Calculated properties

compound	space group	case	theory	result	expt.
CaS3	Aea2, #41	-	r2SCAN	effective mass of electrons 0.74 mₑ	-
black phosphorus (P)	-	-2.25% strain along [100], no Poisson relaxation	r2SCAN+D3(BJ)	calculated band gap 0.00 eV	unstrained P (black phosphorus (orthorhombic), Cmce): band gap 0.33 eV (4.4 K, scanning tunneling spectroscopy)
NbCuO3	C2/m, #12	+2% (001) biaxial strain	MACE-MPA-0+D3(BJ) (machine-learned potential)	strain energy 3.665 meV per atom; mean in-plane normal stress in the tension-positive convention 2.138 GPa	-
In2GeBr2I2	C2/m, #12	-	SevenNet-l3i5 (machine-learned potential)	formation energy from the elements -0.60 eV atom⁻¹	-
ordered Si0.5Sn0.5	Imm2, #44	-	MGGAC	calculated band gap 0.59 eV	-
PtMoNb2	P4/mmm, #123	same cell size and shape as Nb2MoCu	AM05	average DOS within approximately ±0.2 eV of the Fermi level 0.893 states/eV per atom; mean Fermi velocity ⟨vF⟩ 3.912 10⁵ m/s	-
AuV4	I4/m, #87	same cell size and shape as Ta4Au	r2SCAN	nearest-neighbor distance averaged over all atoms 2.720 Å; average distance from the V site to its 14 nearest neighbors 3.036 Å	-
Ni9W2Cr	P-3m1, #164	-	MACE-MPA-0 (machine-learned potential)	K0 198 GPa	-